crystal; symmetry; case; functional; remark; bulk modulus [GPa]; measured
trigonal TaWS3Se; P3m1; -; PBE+D3(BJ); -; 61; -
monoclinic Mo4Se7Te; Pm; -; SevenNet-0+D3(BJ) (machine-learned potential); -; 58; -
cubic GaLiAu; F-43m; lattice fixed to that of AuZnGa; MACE-MPA-0 (machine-learned potential); -; 48; -
monoclinic AlIn2Cu3O6; C2/m; -; SevenNet-0 (machine-learned potential); -; 136; -
wurtzite silicon carbide; -; -; DFT-LDA; -; 229; SiC (zinc blende (3C, beta), F-43m): bulk modulus 225 GPa (quoted earlier experiment)
manganese titanate-I; -; -; GGA-PBE; -; 159; bulk modulus 170 GPa
monoclinic Ti5Hf3N8; P2/m; -; PET-OMat-S (machine-learned potential); -; 253; -
monoclinic HgSnSeTe; Pm; -; DFT-LDA; -; 47; -
GaAlO3; Pm-3m; -; r²SCAN; -; 194; -
orthorhombic SnNiCuAg; Pmm2; -; PET-OMat-S (machine-learned potential); doubtful: it relaxed to a cell whose proportions differ from the given one's by over 8%; 106; -
tetragonal Ti2LaS4I; P4/mmm; -; SevenNet-l3i5 (machine-learned potential); -; 56; -
SC16 aluminum arsenide; -; -; MACE-MPA-0 (machine-learned potential); -; 62; AlAs (zincblende, F-43m): bulk modulus 74 GPa
cubic perovskite magnesium metastannate; -; -; GGA-PBE; -; 154; -
InN; Fm-3m; on the lattice of YN; r²SCAN; -; 84; unstrained InN (Fm-3m): bulk modulus 170 GPa
tetragonal SnInCu9Sb; P4mm; -; MACE-MPA-0 (machine-learned potential); -; 106; -
tetragonal PbSiGe2; P-4m2; lattice fixed to that of SnSiGe2; PET-OMAD-S (machine-learned potential); -; 67; -
trigonal AlYN2; P3m1; -; GGA-PBEsol; -; 140; -
MgVHg6; P-6m2; -; PET-OMat-S (machine-learned potential); doubtful: it relaxed to a cell whose proportions differ from the given one's by over 8%; 42; -
tetragonal NbHfSr2O6; P4/mmm; lattice fixed to that of Ba2HfNbO6; SevenNet-0 (machine-learned potential); -; 134; -
Y3InN4; Pm-3m; -; DFT-LDA; -; 178; -
Al3PAsSb; P3m1; -; DFT-LDA; -; 70; -
t-hafnium oxide; -; -; r²SCAN; -; 203; HfO2 (PbCl2 type, Pnma): bulk modulus 340 GPa
trigonal NbTaC2; P3m1; -; PET-OMAD-S (machine-learned potential); -; 288; -
monoclinic AlLiCl2Br2; Cm; -; PET-OMAD-S+D3(BJ) (machine-learned potential); -; 23; -
hexagonal LaScIn2O6; P-6m2; -; r²SCAN; -; 136; -
trigonal ScInNP; P3m1; -; PET-OMat-S (machine-learned potential); -; 88; -
TaCo3; Pm-3m; on the lattice of FeCo3; PET-OMat-S (machine-learned potential); -; 351; -
Ta3NbC4; Pm-3m; -; r²SCAN; -; 328; -
trigonal Cd2HgTe3; P3m1; -; PBE+D3; -; 37; -
orthorhombic GaAlPBi; Pmm2; -; DFT-LDA; -; 61; -
wurtzite gallium arsenide; -; -; r²SCAN; -; 73; GaAs (F-43m): bulk modulus 74.8 GPa
InCu7O4; C2/m; -; MACE-MPA-0 (machine-learned potential); -; 66; -